Simulation summary

Q: What does r2SCAN+D3(BJ)-ATM give for KCuHfS3 (No. 63)?
A: The computed widest band gap in the vicinity of the Fermi level is 0.966 eV and the computed HOMO-LUMO energy gap ΔE_HL is 0.966 eV.
When it is measured, the band gap is 1.7 eV (powder, diffuse reflectance).